First-principles data

Calculations on hexagonal TaHfCSb [P6$_{3}$mc] with AM05 yield a density of states within about 0.2 eV of the Fermi level of 0.320 states/eV per atom.
With MS0, we obtain for triclinic InAuTe$_{2}$ [P1] ((001) plane strained biaxially by +0.8%) a volume of 33 Å³/atom.
With SevenNet-l3i5 (machine-learned potential), we obtain for tetragonal AlIrO$_{4}$ [I4$_{1}$md] a bulk modulus of 241 GPa.
Calculations on monoclinic ZnCu$_{2}$SiS$_{4}$ [Pc] with WC (remark: doubtful: it includes the strain energy of another functional's geometry) yield a formation energy of -0.6 eV/atom.
Calculations on trigonal Al$_{2}$GaSc$_{3}$N$_{6}$ [P$\bar{3}$m1] with DFT-PBEsol yield a long-wavelength refractive index (mean over directions) of 2.889.
With HSE06+BSE, we obtain for orthorhombic NaBO$_{2}$ [Cmc2$_{1}$] (+3% strain along [010], no Poisson relaxation) a binding energy of the lowest direct exciton of 1.384 eV, an energy of the lowest bright exciton of 4.494 eV and a refractive index at 589 nm with excitons of 1.579. Experiment gives unstrained NaBO2 (R-3c) a refractive index of 1.57 (at 589 nm, middle principal value).
With SOGGA, we obtain for Ga5P3As2 [I-4m2] a theoretical band gap of 1.2 eV. Measurements on GaAs0.4P0.6 (alloy, F-43m) find a band gap of 2.1 eV (300 K).
Calculations on tetragonal Pd$_{2}$YP$_{2}$ [P4/mmm] with LAK yield a formation energy of -0.8 eV/atom.
Calculations on orthorhombic AlAgS$_{2}$ [Pna2$_{1}$] (under 6 GPa) with DFT-r2SCAN yield a volume of 20 Å³/atom. Experimentally, AlAgS2 (P3m1) at ambient pressure has a volume of 18.14 Å³/atom (diffraction).
Calculations on orthorhombic Ta$_{2}$Nb$_{2}$CN$_{2}$ [Imm2] with SevenNet-0 (machine-learned potential) yield a formation energy of -0.8 eV/atom.
With DFT-PBEsol, we obtain for cubic SnPdLuLi [F$\bar{4}$3m] a theoretical smallest direct gap of 0.969 eV.
With DFT-PBEsol, we obtain for tetragonal CuPtMg$_{2}$ [P4/mmm] (remark: doubtful) a density of states within about 0.2 eV of the Fermi level of 0.304 states/eV per atom and a mean Fermi velocity of 8.965 10⁵ m/s.
With DFT-r2SCAN, we obtain for orthorhombic MoNb$_{4}$Ta [Cmmm] (+2% strain along [100], no Poisson relaxation) a lowest optical phonon at the zone centre (negative if imaginary) of 111.6 cm⁻¹.
Calculations on tetragonal NbAs [I4$_{1}$md] (+5.4% shear deformation between [100] and [001]) with PET-MAD-S 1.6 (machine-learned potential) yield a lowest optical phonon at the zone centre (negative if imaginary) of 146.4 cm⁻¹.
With PET-OMAD-S (machine-learned potential), we obtain for Lu4CS3 [I4/mmm] a lowest optical phonon at the zone centre (negative if imaginary) of 36.19 cm⁻¹.
With r2SCAN+SOC, we obtain for monoclinic MnCaS$_{2}$O$_{8}$ [C2/m] a largest spin moment on one atom of 4.600 μB and a largest orbital moment on one atom, in size of 0.000 μB.
With DFT-HSE06, we obtain for monoclinic In$_{3}$AlP$_{2}$Sb$_{2}$ [Cm] a theoretical band gap of 0.8 eV.
Calculations on CdHg2Zn2S5 [I-4m2] with DFT-HSE06 yield a theoretical smallest direct gap of 1.570 eV.
Calculations on rhombohedral Zn$_{3}$Cd$_{2}$MgO$_{6}$ [R3] with DFT-HSE06 yield a theoretical band gap of 2.3 eV.
With DFT-HSE06, we obtain for tetragonal NiPtFe [I4mm] (remark: doubtful: it relaxed to a cell whose proportions differ from the given one's by over 8%) a bulk modulus of 194 GPa.
Calculations on monoclinic VTiS$_{4}$ [P2/m] with DFT (LDA) yield a largest spin moment on one atom of 0.000 μB and a spin polarisation near the Fermi level of 15.50 %.
With DFT-HSE06, we obtain for tetragonal Pt$_{3}$Ta [P4/mmm] an elastic constant C13 of 187.5 GPa, an elastic constant C33 of 400.4 GPa, an elastic constant C44 of 107.8 GPa, a Poisson's ratio (Hill average) of 0.335, a longitudinal speed of sound in a polycrystal of 4.331 km/s and a transverse speed of sound in a polycrystal of 2.157 km/s.
With WC, we obtain for rhombohedral InTlCl$_{3}$ [R3] (remark: doubtful: it includes the strain energy of another functional's geometry) a formation energy of -1.0 eV/atom.
With PET-MAD-S 1.6 (machine-learned potential), we obtain for RbLi2Bi [R-3m] (remark: without LO-TO splitting) a highest zone-center phonon of 368 cm-1.